Calculated properties

With r²SCAN+SOC, we obtain for K3Ag3Sb2 [R-3m] an electron band mass of 0.28 m0. With HISS, we obtain for Ca2PdZn2 [C2/m] a N(E) within ~0.4 eV of EF of 0.375 states/eV per atom. Calculations on AlAuNb [I4mm] with r²SCAN-L yield a N(E) within ~0.2 eV of EF of 0.593 states/eV per atom and a mean carrier speed at the Fermi energy of 3.666 10⁵ m/s. With PET-OMAD-S (machine-learned potential), we obtain for NScZr [P-6m2] a shear modulus (VRH average) of 61.42 GPa, a VRH Young's modulus of 156.9 GPa, a C11 of 263.9 GPa, a C12 of 82.20 GPa, a C13 of 43.32 GPa and a C33 of 207.6 GPa. Calculations on AgLi2PS4 [I-42m] (+2.25% shear strain between [100] and [001]) with PBEsol yield a lowest zone-center optical phonon frequency (negative if imaginary) of 50.08 cm^-1. With AM05, we obtain for WZ indium(III) phosphide (+4.5% shear strain between [11-20] and [0001]) (remark: without LO-TO splitting) a highest-frequency Γ mode without LO–TO splitting of 323 cm^-1. Experimentally, unstrained InP (zincblende, F-43m) has a highest zone-centre phonon of 308.2 cm⁻¹ (4.2 K, quoted from earlier work). Calculations on AlHfIn3V2 [Fmm2] with PBEsol yield a bulk elastic modulus of 121 GPa. With vdW-DF, we obtain for Al5CuLa [P4/mmm] a N(E) within ~0.2 eV of EF of 0.409 states/eV per atom. With MACE-MPA-0 (machine-learned potential), we obtain for Ag3Hg2 [C2/m] a formation energy from the elements of 0.04 eV atom⁻¹. With r2SCAN, we obtain for AgAuIn2Te4 [Fmm2] an electron band mass of 0.25 m0. Calculations on AgKO4Zn3 [Cm] (+0.8% biaxial strain in the (010) plane) with MACE-MPA-0 (machine-learned potential) yield a strain-induced change in total energy of 0.756 meV atom⁻¹ and a mean in-plane stress σ∥ (positive = tensile) of 1.051 GPa. With r2SCAN, we obtain for MgCd5Zn4Sn2 [I4/mmm] a formation energy from the elements of 0.10 eV atom⁻¹. With SevenNet-0 (machine-learned potential), we obtain for FeIn [P6/mmm] a V/N of 19.0 Å³/atom. With PBEsol, we obtain for Cs2I4InRb [P2/m] a lowest zone-center optical phonon frequency (negative if imaginary) of 17.51 cm^-1, an average high-frequency dielectric constant of 3.551 and a polarization-averaged long-wavelength refractive index of 1.885. Calculations on CoS2Ti [P-31m] with r2SCAN yield a N(E) within ~0.4 eV of EF of 0.426 states/eV per atom, an electron spin polarization in an energy window around EF of 83.28 %, a maximum zone-centre vibrational frequency of the computational cell of 350.3 cm^-1 and a maximum atom-resolved spin moment of 1.938 μ_B. With PBEsol, we obtain for alpha-Zr [P63/mmc] (+3% shear strain between [11-20] and [0001]) a λ of 0.694 and an electronic mean free path at room temperature of 3.040 nm. When unstrained Zr (P63/mmc) is measured, the electron–phonon coupling constant is 0.41 (empirical value). With PBEsol on HSE06 bands + spin-orbit coupling, we obtain for AlBP2 [R3m] (+2.4% shear strain between [1-100] and [0001]) (remark: doubtful) an isotropically averaged electron mobility μe at room temperature of 686.4 cm² V⁻¹ s⁻¹ and a 300 K hole mobility μp, avg. over crystal directions of 317.8 cm² V⁻¹ s⁻¹. Calculations on Ga2AlN2P [P3m1] with PET-MAD-S 1.6 (machine-learned potential) yield a shear modulus (VRH average) of 72.76 GPa, a VRH Young's modulus of 186.8 GPa, a C11 of 230.9 GPa, a C12 of 89.25 GPa, a C13 of 94.23 GPa and a C33 of 282.5 GPa. With Stillinger-Weber (force field), we obtain for Hg4Se3Te [R3m] (+2.4% biaxial strain in the (11-20) plane, other dimensions held) a strain-induced change in total energy of 11.22 meV atom⁻¹ and a mean in-plane stress σ∥ (positive = tensile) of 2.438 GPa. Calculations on LiNbO3-type zinc metastannate [R3c] with PBEsol yield a lowest zone-center optical phonon frequency (negative if imaginary) of 108.8 cm^-1. Calculations on CdHfSb [P4/nmm] (on the lattice of ZnHfSb) with PBEsol (remark: without LO-TO splitting) yield a highest-frequency Γ mode without LO–TO splitting of 209 cm^-1. Calculations on Sb3Se2 [R-3m] (-3.6% biaxial strain in the (0001) plane) with GAM (remark: doubtful: it relaxed to a cell whose proportions differ from the given one's by over 8%) yield a N(E) within ~0.2 eV of EF of 0.714 states/eV per atom, a strain-induced change in total energy of 11.58 meV atom⁻¹ and a mean in-plane stress σ∥ (positive = tensile) of -1.457 GPa. Calculations on GeNiY [P63/mmc] with PBEsol yield a bulk elastic modulus of 107 GPa. Calculations on Cu4YZn2 [I4/mmm] (+0.75% biaxial strain in the (001) plane) with r2SCAN (remark: without LO-TO splitting) yield a highest-frequency Γ mode without LO–TO splitting of 270 cm^-1. With HISS, we obtain for CrMo3TiZr [R3m] a lowest zone-center optical phonon frequency (negative if imaginary) of 174.7 cm^-1. With PBEsol+DMFT, we obtain for MgZr2Rh [P4mm] (+1.5% uniaxial strain along [110], other dimensions held) a computed VBM–CBM gap of 0.00 eV. Calculations on Br6CaPt [R-3] with PBEsol yield an electron band mass of 1.80 m0. Calculations on AuInNi2Sn2 [P-4m2] with PBEsol yield a bulk elastic modulus of 111 GPa. Calculations on GeO4Sn [I-4m2] with r2SCAN yield a lattice parameter a of 3.863 Å, a c lattice constant of 9.685 Å, a mass density of 5.866 g/cm³, a mean NN distance of 1.920 Å, a distance from germanium to the closest atom in its first coordination shell of 1.864 Å and a longest Ge bond length in the first coordination shell of 1.960 Å. With PBEsol, we obtain for BiCaZn [I4/mmm] a lowest zone-center optical phonon frequency (negative if imaginary) of -48.32 cm^-1. With r²SCAN+rVV10, we obtain for Sr4AlGa3O10 [Fmm2] a computed Eg (direct) of 2.626 eV. With rVV10, we obtain for AlGaS2Se [Cm] (-0.5% biaxial strain in the (100) plane) (remark: without LO-TO splitting) a highest-frequency Γ mode without LO–TO splitting of 474 cm^-1.